Benchmark for Ni3(BO3)2 (Pnnm)

### Néel temperature
| source | value | notes |
|---|---|---|
| r2SCAN+U | 25 K | calculated |
| lab | 49 K | orthorhombic |

### Volume
| source | value | notes |
|---|---|---|
| PBE+U | 9.54 Å³/atom | calculated |
| r2SCAN+D4 | 9.02 Å³/atom | calculated |
| BLYP | 9.65 Å³/atom | calculated |
| r2SCAN+U | 9.13 Å³/atom | calculated |
| PBE0 | 9.09 Å³/atom | calculated |
| DFT (LDA) | 8.51 Å³/atom | calculated |
| hybrid DFT (HSE06) | 9.1 Å³/atom | calculated |
| HSEsol | 8.81 Å³/atom | calculated |
| DFT-PBE | 9.29 Å³/atom | calculated |
| r2SCAN0 | 8.96 Å³/atom | calculated |
| DFT (r2SCAN) | 9.04 Å³/atom | calculated |
| B3LYP | 9.37 Å³/atom | calculated |
| revPBE | 9.55 Å³/atom | calculated |
| DFT-PBEsol | 8.86 Å³/atom | calculated |
| lab | 9.07 Å³/atom | diffraction |

### Curie-Weiss temperature
| source | value | notes |
|---|---|---|
| r2SCAN+U | 2.5 K | calculated |
| lab | -5 K | kotoite, polycrystal, magnetic susceptibility |